Computed values

Ca5SbP2 (space group I4/mcm, No. 140), Sb_Ca^× (3-fold site), supercell size: 32 atoms / DFT (r2SCAN) / electronic density of states near the Fermi level (within about 0.4 eV) 0.242 states/eV per atom
Sr2ZnO2I2 (space group C2/m, No. 12), S_I, 1 out of 12 / r²SCAN+D3(BJ)-ATM / net spin magnetic moment per cell 1 μ_B / maximum spin magnetic moment on a single atom 0.508 μ_B
TaW5Au2 (space group P-4m2, No. 115) / DFT (PBEsol) / ΔHf 0.2 eV per atom
YNb2Pd9 (space group P4/mmm, No. 123), Ta_Nb, 1 out of 8 / DFT (PBEsol) / electronic density of states near the Fermi level (within about 0.4 eV) 0.872 states/eV per atom
Sr2Pd2In3 (0 0 1) surface (space group C2/m, No. 12), 7.0 Å slab / hybrid DFT (HSE06) / work function Φ 4.0 eV
NbPtGe (space group Pnma, No. 62) / PET-OMat-S (machine-learned potential) / ΔHf -0.5 eV per atom
ZrIrNiAl (1 1 0) surface (space group F-43m, No. 216), 4.4 Å slab / DFT (r2SCAN) / work function Φ 3.8 eV
Ta4W, thin (100)-oriented layer, t_film ≈ 7 Å, surface ∥ parent {210}_cubic, outermost Ta → Nb / HISS / electronic density of states near the Fermi level (within about 0.2 eV) 0.715 states/eV per atom
Mn2B (space group I4/mcm, No. 140) / DFT (PBEsol) / cell volume per atom 9 Å³ per atom; vs experimental value: volume 9.29 Å³/atom (diffraction)
MgAl2GeN4 (space group Pm, No. 6), S_N (next to 1 Al, 1 Ge and 2 Mg), 1 out of 16 / DFT (r2SCAN) / net spin magnetic moment per cell 1 μ_B / maximum spin magnetic moment on a single atom 0.145 μ_B
MnGaIn (space group Amm2, No. 38) / AM05 / electronic density of states near the Fermi level (within about 0.4 eV) 0.628 states/eV per atom / spin polarisation in the vicinity of the Fermi level -7.88 % / maximum spin magnetic moment on a single atom 1.841 μ_B
TiMo2Si3Ge3 (space group C2, No. 5) / DFT (PBEsol) / cell volume per atom 14 Å³ per atom
Zr2Ni2Au (space group P4/mbm), Ti substituting for Zr, 1 in 12 / hybrid DFT (HSE06) / electronic density of states near the Fermi level (within about 0.4 eV) 0.460 states/eV per atom
Cd2Hg3Zn2Te7 (space group Cm), neutral Te vacancy (site 2 of 7), 42-atom cell / HISS / calculated energy gap between occupied and unoccupied states 0.575 eV
YbZn11 (space group I4_1/amd, No. 141), Ga_Zn (site 1 of 3), 1 out of 22 / DFT (r2SCAN) / substitution energy E_sub 0.3 eV
InB5N4As2 (space group Cm, No. 8), Va_B^× (site 2 of 5), supercell size: 36 atoms / DFT (PBEsol) / electronic density of states near the Fermi level (within about 0.4 eV) 0.079 states/eV per atom
ilmenite-type SnTiO3 (space group R-3), sheet, 2 layers / r²SCAN+rVV10 / valence band maximum below the vacuum level 4.9 eV
MgZr3C2 (space group P6_3/mmc, No. 194), Mg_Zr^× (6-fold site), supercell size: 36 atoms / DFT (PBEsol) / electronic density of states near the Fermi level (within about 0.4 eV) 0.585 states/eV per atom
Al3Ga5P4As4 (space group P-1) / SCAN+rVV10 / electronic density of states near the Fermi level (within about 0.4 eV) 0.323 states/eV per atom
Ca3Al3Si2NbO14 (space group P321) / hybrid DFT (HSE06) / calculated maximum bandgap in the neighbourhood of the Fermi energy 5.692 eV / calculated energy gap between occupied and unoccupied states 5.692 eV
PdPtSb2 (10-10) surface (space group P-3m1, No. 164), 14.3 Å slab / DFT (PBEsol) / calculated bandgap energy 0.0 eV
Mg3PtGa3Ge2 (space group P-62m), As substituting for Ge, 25% As / hybrid DFT (HSE06) / electronic density of states near the Fermi level (within about 0.4 eV) 0.145 states/eV per atom
SrMnPdAs2 (space group I-4m2, No. 119) / LDA+SOC / magnetization M 0.6 Bohr magnetons per atom
YGaGe (11-20) surface (space group P3m1, No. 156), 4.1 Å slab / DFT (PBEsol) / electronic density of states near the Fermi level (within about 0.2 eV) 0.616 states/eV per atom
BiAlF6 (space group R-3), neutral Kr interstitial, 32-atom cell / M06-SX / calculated maximum bandgap in the neighbourhood of the Fermi energy 7.247 eV / calculated energy gap between occupied and unoccupied states 7.247 eV
Co3Se4O10Cl2 (space group C2/m, No. 12), Ga_Co (site 1 of 2), 1 out of 6 / DFT (PBEsol) / net spin magnetic moment per cell 14 μ_B / maximum spin magnetic moment on a single atom 2.453 μ_B
AlB2P2As (space group P21), neutral P vacancy (next to 4 B), 48-atom cell, from the pure elements / MACE-MPA-0 (machine-learned potential) / defect formation energy 2.6 eV
orthorhombic LaYO3 (space group Pnma, No. 62), Ca_Y, 1 out of 8 / DFT (PBEsol) / calculated maximum bandgap in the neighbourhood of the Fermi energy 4.383 eV / calculated energy gap between occupied and unoccupied states 0.000 eV
Mn6SiGeC2 (space group I-42m, No. 121) / BEEF-vdW (remark: doubtful: it includes the strain energy of another functional's geometry) / excess enthalpy over a mechanical mixture of I4/mcm Mn3GeC and I4/mcm Mn3SiC -24.52 meV per atom
GdCuIn (space group P-62m, No. 189) / DFT (r2SCAN) (remark: doubtful: it relaxed to a cell whose proportions differ from the given one's by over 8%) / cell volume per atom 21 Å³ per atom
Zr5Ni3 (space group P-4m2) / SevenNet-0 (machine-learned potential) / cell volume per atom 18 Å³ per atom
ZrTi2SnSe8, freestanding sheet / HSEsol / calculated maximum bandgap in the neighbourhood of the Fermi energy 0.497 eV / calculated energy gap between occupied and unoccupied states 0.497 eV